DFT results

Formula, Symmetry, Case, Functional, Result, experimental value
Mn3O4, I41/amd, -, RPBE, volume 11.8 Å³/atom, volume 11.21 Å³/atom (diffraction)
beryllonite (NaBePO4), "P2_1/c, #14", -, HSEsol, high-frequency dielectric constant 2.41, -
mullite-type BiMn2O5, -, -, "PBEsol, Reuss's bound at 300 K, on the crystal relaxed again in that", K_0 140 GPa, bulk modulus 138 GPa (synchrotron powder XRD in diamond anvil cell)
Ge1 S3 Sn1, "P2_1/c, #14", on the r2SCAN+rVV10 structure, HSE06, computed bandgap energy 2.18 eV, band gap 2.23 eV
hexagonal Mn5Si3, "P6_3/mcm, #193", -, r2SCAN, volume 12.6 Å³/atom, volume 12.44 Å³/atom (diffraction)
B1 AgCl, -, -, revPBE+D3, C33 73.9 GPa; C44 3.5 GPa; C66 3.5 GPa, C44 6.22 GPa (single crystal)
N1 Nb1, "Fm-3m, #225", -, PBEsol, unit-cell parameter a 4.380 Å, a = 4.389 Å (powder)
rock-salt SrS, "Fm-3m, #225", -, BEEF-vdW, unit-cell parameter a 6.089 Å, a = 6.02 Å (298 K)
alpha-MnS, Fm-3m, -, BLYP, ΔH_f -0.57 eV/atom, "formation enthalpy -51.2 kcal/mol (α, 298 K)"
ZrSi2, Cmcm, -, r2SCAN+rVV10, ΔH_f -0.68 eV/atom, formation enthalpy -162 kJ/mol
O5 Sb2, "C2/c, #15", -, r2SCAN+D3, ΔH_f -1.47 eV/atom, "formation enthalpy -971.9 kJ/mol, or -1.439 eV/atom (298 K, Barin thermochemical tables)"
alpha-CaB4O7, -, -, vdW-DF2, ΔH_f -2.82 eV/atom, "formation enthalpy -3360.3 kJ/mol (single crystal, 298 K)"